Formula & Space group & Case & Method & Result & experiment \\
\hline
orthorhombic Co$_{2}$Pt$_{2}$NiAl$_{5}$ & Amm2, orthorhombic & uniaxial strain ∥ [010]: +1.2% & MACE-MPA-0 (machine-learned potential) & strain energy E$_{s}$ 0.802 meV/atom; σ$_{uniaxial}$ (tensile > 0) 1.699 GPa & - \\
TaGeBi & P4/nmm & - & r2SCAN & N(E) within ~0.2 eV of E$_{F}$ 0.327 states/eV per atom & - \\
Sn2Ta2O7 & C2/m & +2% biaxial strain in the (001) plane & PBEsol & mean atomic volume 14.0 Å^3/atom & unstrained Sn2Ta2O7 (Fd-3m): volume 13.04 Å³/atom (diffraction) \\
SnW2S8 & P-3m1 & - & rev-vdW-DF2 & E$_{form}$ -0.20 eV/atom & - \\